Simulation summary

* fluorite-type lutetium dihydride (Fm-3m), (111) biaxial strain, ε = +1%: PBEsol lattice constant a 4.989 Å, ρ_calc 9.467 g/cm³, mean nearest-neighbour distance 2.151 Å, smallest first-neighbour distance of lutetium 2.151 Å, maximum first-shell bond length around lutetium 2.163 Å, (111) out-of-plane strain -0.415 % [measured: unstrained LuH2 (fluorite, Fm-3m): a = 5.034 Å (298 K), density 9.22 g/cm³]
* tetragonal WMoSi4 (P4/mmm), uniaxial strain ∥ [110]: +1%: PBEsol lattice constant a 3.212 Å, lattice parameter c 7.809 Å, ρ_calc 8.081 g/cm³, mean nearest-neighbour distance 2.587 Å, smallest first-neighbour distance of silicon 2.569 Å, maximum first-shell bond length around silicon 2.640 Å
* rhombohedral Zr2FePt3 (R-3m): PBEsol lattice constant a 5.271 Å, lattice parameter c 12.24 Å, ρ_calc 13.93 g/cm³, mean nearest-neighbour distance 2.678 Å, smallest first-neighbour distance of zirconium 2.943 Å, maximum first-shell bond length around zirconium 3.191 Å
* CuAu-I GaAlAs2: PBE lattice constant a 4.062 Å, lattice parameter c 5.732 Å, ρ_calc 4.328 g/cm³, mean nearest-neighbour distance 2.483 Å
* MoPt2-type VNi2, (010) biaxial strain, ε = -1.5%: PBEsol lattice constant a 2.460 Å, length of lattice vector b 3.588 Å, lattice parameter c 7.393 Å, ρ_calc 8.569 g/cm³, mean nearest-neighbour distance 2.449 Å, smallest first-neighbour distance of nickel 2.449 Å [measured: VNi2 (Immm): a = 2.559, b = 3.549, c = 7.641 Å (diffraction, on the paper's own axes)]
* trigonal NbW2MoS8 (P3m1), (0001) biaxial strain, ε = +2%: PBE+D3(BJ) lattice constant a 3.251 Å, lattice parameter c 23.90 Å, ρ_calc 6.173 g/cm³, mean nearest-neighbour distance 2.433 Å, smallest first-neighbour distance of sulfur 2.422 Å, maximum first-shell bond length around sulfur 2.454 Å
* K2Co2Nb4O13 (C2/m): PBE+U lattice constant a 16.29 Å, length of lattice vector b 3.916 Å, lattice parameter c 9.641 Å, angle β between the conventional lattice vectors a and c 99.20 °
* hexagonal Mg2PtPb (P63/mmc), at 0.5 GPa: PBEsol lattice constant a 4.718 Å, lattice parameter c 8.404 Å, ρ_calc 9.242 g/cm³, mean nearest-neighbour distance 2.721 Å, smallest first-neighbour distance of magnesium 2.720 Å, maximum first-shell bond length around magnesium 3.101 Å
* Ta3Mn4C7 (Cmcm): PBE lattice constant a 3.030 Å, length of lattice vector b 20.09 Å, lattice parameter c 8.984 Å
* hexagonal NbWTe4 (P-6m2), uniaxial strain ∥ [1-100]: +1%: rev-vdW-DF2 lattice constant a 3.626 Å, lattice parameter c 13.85 Å, ρ_calc 8.341 g/cm³, mean nearest-neighbour distance 2.770 Å, smallest first-neighbour distance of niobium 2.793 Å, maximum first-shell bond length around niobium 2.800 Å
* Ba2SrSn3O9 (P4/mmm), +3% biaxial strain in the (001) plane: PBEsol lattice constant a 4.228 Å, lattice parameter c 12.12 Å, ρ_calc 6.610 g/cm³, mean nearest-neighbour distance 2.236 Å, smallest first-neighbour distance of barium 2.940 Å, maximum first-shell bond length around barium 2.989 Å
* monoclinic cadmium tetraphosphide (P21/c), uniaxial strain ∥ [001]: +0.75%: PBEsol lattice constant a 5.211 Å, length of lattice vector b 5.111 Å, lattice parameter c 7.658 Å, ρ_calc 3.899 g/cm³, mean nearest-neighbour distance 2.273 Å, smallest first-neighbour distance of phosphorus 2.186 Å [measured: CdP4 (P21/c): a = 5.27, b = 5.19, c = 7.66 Å (X-ray diffraction, on the paper's own axes); unstrained CdP4 (monoclinic, P21/c): density 3.9 g/cm³]
* rhombohedral TiNiSi4 (R-3m): PBE lattice constant a 3.672 Å, lattice parameter c 22.91 Å, ρ_calc 4.076 g/cm³, mean nearest-neighbour distance 2.378 Å
* monoclinic HfTaSe4 (C2/m), (001) biaxial strain, ε = -1%: PBE+D3(BJ) lattice constant a 13.51 Å, length of lattice vector b 3.524 Å, lattice parameter c 6.210 Å, ρ_calc 8.461 g/cm³, mean nearest-neighbour distance 2.610 Å, smallest first-neighbour distance of hafnium 2.641 Å
* tetragonal MoGa (P4/mmm), at 3 GPa: PBE lattice constant a 2.715 Å, lattice parameter c 4.100 Å, ρ_calc 9.105 g/cm³, mean nearest-neighbour distance 2.715 Å, average distance from the Mo site to its 12 nearest neighbors 2.777 Å
* Pt3Zn3Sn2 (Pmm2), +1% biaxial strain in the (010) plane: PBEsol lattice constant a 4.128 Å, length of lattice vector b 5.668 Å, lattice parameter c 5.801 Å, ρ_calc 12.47 g/cm³, mean nearest-neighbour distance 2.642 Å, smallest first-neighbour distance of tin 2.785 Å
* rhombohedral lithium gallium disulfide (R3m): PBE lattice constant a 3.824 Å, lattice parameter c 19.45 Å, ρ_calc 2.847 g/cm³, mean nearest-neighbour distance 2.269 Å [measured: LiGaS2 (Pna21): density 2.94 g/cm³ (calculated X-ray density)]
* Ba3Nb2SnO9 (P4/mmm), at 4 GPa: r²SCAN lattice constant a 4.074 Å, lattice parameter c 12.30 Å, ρ_calc 6.998 g/cm³, mean nearest-neighbour distance 2.204 Å, average distance from the Nb site to its 6 nearest neighbors 2.040 Å
* monoclinic Hg3Zn5S8 (Pm), uniaxial strain ∥ [010]: +1%: LDA lattice constant a 6.743 Å, length of lattice vector b 3.894 Å, lattice parameter c 12.70 Å, ρ_calc 5.900 g/cm³, mean nearest-neighbour distance 2.337 Å, smallest first-neighbour distance of mercury 2.489 Å
* W4SeTe7 (P3m1), -3% uniaxial strain along [1-100]: rev-vdW-DF2 lattice constant a 3.432 Å, lattice parameter c 28.14 Å, ρ_calc 9.703 g/cm³, mean nearest-neighbour distance 2.687 Å, smallest first-neighbour distance of tellurium 2.712 Å, maximum first-shell bond length around tellurium 2.740 Å
* orthorhombic ScPb2TaO6 (Pmm2), (001) biaxial strain, ε = -1%: PBEsol lattice constant a 3.972 Å, length of lattice vector b 8.035 Å, lattice parameter c 4.228 Å, ρ_calc 9.060 g/cm³, mean nearest-neighbour distance 2.041 Å, smallest first-neighbour distance of scandium 1.992 Å
* orthorhombic Cu2NiO4 (Imma): PBE lattice constant a 5.661 Å, length of lattice vector b 5.725 Å, lattice parameter c 8.784 Å, ρ_calc 5.827 g/cm³, mean nearest-neighbour distance 1.930 Å, smallest first-neighbour distance of oxygen 1.919 Å
* orthorhombic NdNi8SiP4 (Pmmn): PBE lattice constant a 3.635 Å, length of lattice vector b 10.34 Å, lattice parameter c 9.457 Å
* monoclinic Sn4Se5S3 (Cm), uniaxial strain ∥ [100]: +0.5%: PBE lattice constant a 13.35 Å, length of lattice vector b 7.593 Å, lattice parameter c 7.795 Å, ρ_calc 4.979 g/cm³, mean nearest-neighbour distance 2.670 Å, smallest first-neighbour distance of tin 2.615 Å